DFT results

FeBi₂AlO₆ [C2/m, No. 12] was studied in PBEsol, where its density of states within about 0.2 eV of the Fermi level equals 0.288 states/eV per atom, its spin polarisation near the Fermi level equals -60.00 % and its largest spin moment on one atom equals 2.092 μB. Within HSE06@PBE, an atomically thin sheet of GeSe (-2% biaxial strain in its plane) (remark: doubtful: the k-points may have missed a band edge, or a crossing of bands) is found to have an ionization potential of 4.1 eV. AuCoFeCu [Pmm2, No. 25] (+1.6% biaxial strain in the (001) plane) was studied in PBE, where its density of states within about 0.2 eV of the Fermi level equals 0.601 states/eV per atom, its mean Fermi velocity equals 4.130 10⁵ m/s, its spin polarisation near the Fermi level equals -44.47 %, its largest spin moment on one atom equals 2.886 μB, its energy relative to the unstrained cell equals 1.065 meV/atom and its mean in-plane stress, positive in tension equals 1.275 GPa. SnZnO₂ [P2₁/m, No. 11] was studied in vdW-DF-cx, where its volume equals 15 Å³/atom. Within GW (G₀W₀@PBE), Ga₂InP₃ [Imm2, No. 44] is found to have a calculated smallest direct gap of 2.071 eV. Within PBE+D3(BJ), Ga4Al2P3As3 [Cm] is found to have a calculated band gap of 1.0 eV. Within PBE, NaLiNb2O6 [R3] (at 6 GPa) is found to have a calculated band gap of 3.2 eV. Co₆AsP [C2, No. 5] (-0.5% biaxial strain in the (010) plane) was studied in PBEsol, where its magnetic moment equals 0.7 μB/atom. MoWV₂S₈ [P6̄m2, No. 187] was studied in RPBE, where its density of states within about 0.4 eV of the Fermi level equals 0.266 states/eV per atom, its spin polarisation near the Fermi level equals -21.49 % and its largest spin moment on one atom equals 0.722 μB. Within PBE, YScInN3 [I4mm] (remark: doubtful) is found to have an electron effective mass of 0.31 m_e. MoWS₃Se [P3m1, No. 156] (-1% biaxial strain in the (0001) plane) was studied in PBE0@PBE, where its calculated band gap equals 1.9 eV. GeSi₃ [Pmn2₁, No. 31] was studied in LDA, where its calculated band gap equals 0.3 eV. An atomically thin sheet of VTiS₄ was studied in PBEsol, where its mean distance to the nearest neighbour equals 2.356 Å, its height between the outermost atoms equals 2.935 Å, its lattice constant a equals 3.232 Å, its lattice constant b equals 5.602 Å and its mean distance from the Ti site to its 6 nearest neighbours equals 2.389 Å. Within SCAN, NbTiSi2 [Pmmm] is found to have a density of states within about 0.2 eV of the Fermi level of 0.541 states/eV per atom and a mean Fermi velocity of 4.963 10⁵ m/s. Within PBEsol, TaLa₃O₇ [C222₁, No. 20] (on the lattice of Y3TaO7) is found to have a calculated band gap of 3.6 eV. Experimentally, unstrained TaLa3O7 (orthorhombic weberite, Cmcm) has a band gap of 4.6 eV. Within PBE, IrCu [P-6m2] (+1.5% biaxial strain in the (0001) plane) (remark: doubtful) is found to have a mean in-plane stress, positive in tension of 6.861 GPa. Within HSE06@PBE, hexagonal BN (at 1 GPa) is found to have a calculated smallest direct gap of 4.692 eV. In experiments on BN (hexagonal (h-BN), P63/mmc), the smallest direct gap is 6.45 eV (film, doped, 300 K, photocurrent excitation spectroscopy). Ga₂MgAs₂ [R3̄m, No. 166] was studied in PBE, where its density equals 4.737 g/cm³, its mean distance to the nearest neighbour equals 2.581 Å, its lattice constant a equals 3.942 Å, its lattice constant c equals 24.51 Å and its mean distance from the Ga site to its 4 nearest neighbours equals 2.524 Å. Within PET-OMat-S (machine-learned potential), HfMgK₂O₄ [C2/m, No. 12] (-1% uniaxial strain along [001]) is found to have a volume of 14 Å³/atom. MoW₂S₅Se [Cm, No. 8] (+1% uniaxial strain along [010]) was studied in PBE, where its hole mass (harmonic mean over directions) equals 0.651 m_e. Sn₂CSi [P4̄m2, No. 115] was studied in PBEsol, where its volume equals 21 Å³/atom. Within rigid-ion Morse (force field), SnGeO₄ [Cmmm, No. 65] (+1.6% uniaxial strain along [100]) is found to have an energy relative to the unstrained cell of 3.082 meV/atom and a uniaxial stress, positive in tension of 5.738 GPa. Within PBE, monoclinic HfO₂ is found to have a formation energy of -3.6 eV/atom. As measured, it has a formation enthalpy of -1144.7 kJ/mol (monoclinic, 298 K). Al₇PAs₆ [R3, No. 146] was studied in r2SCAN, where its volume equals 23 Å³/atom.